Simulation summary

Calculations on the wurtzite boron phosphide (11-20) surface [P63mc, #186] (4.7 Å slab) with DFT (r2SCAN) yield an electron affinity of 5.55 eV.
Calculations on the beta-gallium oxide (001) surface [C2/m, #12] (16.8 Å slab) with DFT-LDA yield an electron affinity of 5.80 eV. As measured, Ga2O3 (C2/m) has an electron affinity of 4 eV.
With DFT (r2SCAN), we obtain for the rutile germanium dioxide (110) surface [P42/mnm, #136] (9.4 Å slab) an electron affinity of 5.94 eV.
With hybrid DFT (HSE06), we obtain for the (010) surface of PbTe [P63/mmc] (7.7 Å film) an electron affinity of 4.03 eV. Experiment gives PbTe (Fm-3m) an electron affinity of 4.7 eV.
Calculations on the theta-alumina (100) surface (11.6 Å slab) with MS2 yield an electron affinity of 2.17 eV. Experiment gives Al2O3 (phase not stated) an electron affinity of 1.35 eV.
With PW91, we obtain for the In2PSb (11-20) surface [P3m1, #156] (8.7 Å slab) an electron affinity of 3.66 eV.
With DFT-LDA, we obtain for the Ti2N2O (010) surface [Cc, #9] (7.7 Å slab) an electron affinity of 5.01 eV.
Calculations on a (110)-oriented surface of AlSb (aluminum antimonide) (6.6 Å slab) with SCAN yield an electron affinity of 4.91 eV. As measured, it has an electron affinity of 3.65 eV (single crystal, (110) face, photoelectric threshold minus gap).
Calculations on a free-standing 2D crystal of brucite MgH2O2 [P-3m1, #164] (N = 3 layers) with HSE06@PBE yield an electron affinity of 0.84 eV.
Calculations on the Mg3ZnO4 (11-20) surface [R-3m, #166] (7.5 Å slab) with DFT (PBE) yield an electron affinity of 3.38 eV.
With DFT (r2SCAN), we obtain for the KO3Br (11-20) surface [R3m, #160] (5.9 Å slab) an electron affinity of 1.82 eV.
Calculations on the wurtzite zinc selenide (11-20) surface [P63mc, #186] (6.0 Å slab) with DFT (PBEsol) yield an electron affinity of 3.60 eV. When ZnSe (cubic, F-43m) is measured, the electron affinity is 4.09 eV.
With PBE+D3(BJ), we obtain for a free-standing 2D crystal of InS (indium monosulfide) [P63/mmc, #194] (N = 2 layers) an electron affinity of 4.73 eV.
Calculations on a film with its surfaces parallel to the (10-10) planes of InSb (indium antimonide) (about 12 Å thick, with arsenic in place of the outermost antimony) with DFT (PBEsol) yield an electron affinity of 4.31 eV.
Calculations on the ferroelectric sodium nitrite (110) surface (12.1 Å slab) with HSE06@PBE yield an electron affinity of 2.60 eV.
Calculations on the HInO2 (100) surface [Pmn21, #31] (10.0 Å slab) with LAK yield an electron affinity of 4.52 eV.
With DFT (PBEsol), we obtain for the (010) surface of BeHgZnTe3 [Cm] (6.4 Å film) an electron affinity of 3.71 eV.
Calculations on the LiBC5 (010) surface [Amm2, #38] (7.6 Å slab) with PBEsol+D3 yield an electron affinity of 4.51 eV.
Calculations on a free-standing 2D crystal of monoclinic indium monoselenide (1 monolayer) with DFT-LDA yield an electron affinity of 3.81 eV. When InSe (layered, R3m) is measured, the electron affinity is 4.45 eV (few layers).
Calculations on a sheet of InGaS2 with hybrid DFT (HSE06) (remark: doubtful) yield an electron affinity of 3.99 eV.
With HSE06@PBE, we obtain for a (001)-oriented surface of zincospiroffite (Zn2Te3O8) (17.3 Å slab) an electron affinity of 2.21 eV.
Calculations on a (101)-oriented surface of Bi2O2Se (bismuth oxyselenide) [I4/mmm, #139] (7.4 Å slab) with HSE06@PBE yield an electron affinity of 2.75 eV.
With RPBE, we obtain for the cubic germanium telluride (100) surface [Fm-3m, #225] (18.0 Å slab) (remark: doubtful: the cells may differ in a second way, such as a distortion that only some of them made, so their differences needn't come from the stated change) an electron affinity of 3.67 eV. As measured, GeTe (R3m) has an electron affinity of 4.2 eV (2e+20 carriers per cm³, from Al-Al2O3-GeTe junction, tunnelling).
Calculations on the La3LuO6 (010) surface [Cm, #8] (7.7 Å slab) with DFT (r2SCAN) yield an electron affinity of 0.99 eV.
With PBE+D3, we obtain for a free-standing 2D crystal of SnGeS4 [P2/m, #10] (N = 3 layers) an electron affinity of 5.60 eV.
Calculations on the HP3-silicon disulfide (110) surface (5.7 Å slab) with DFT (r2SCAN) yield an electron affinity of 4.39 eV.
Calculations on the (110) surface of rock-salt CaSe [Fm-3m] (10.4 Å film) with DFT-LDA yield an electron affinity of 2.85 eV. Experimentally, CaSe (Fm-3m) has an electron affinity of 2.32 eV (temperature dependence of conductivity and thermionic emission).
Calculations on the KSbS2 (001) surface [C2/c, #15] (14.6 Å slab) with LAK yield an electron affinity of 3.20 eV.
With r²SCAN+D3(BJ), we obtain for a free-standing 2D crystal of GaS (gallium(II) sulfide) [P63mc, #186] (N = 2 layers) an electron affinity of 3.75 eV.
With DFT-LDA, we obtain for a sheet of WMo2S6 [Cm] (2 layers) (remark: doubtful) an electron affinity of 4.40 eV.
Calculations on a (110)-oriented surface of CaHF (calcium hydride fluoride) [F-43m, #216] (5.7 Å slab) with DFT (PBEsol) yield an electron affinity of 0.86 eV.
With DFT (PBEsol), we obtain for the (110) surface of CdO [F-43m] (7.2 Å film) an electron affinity of 5.17 eV.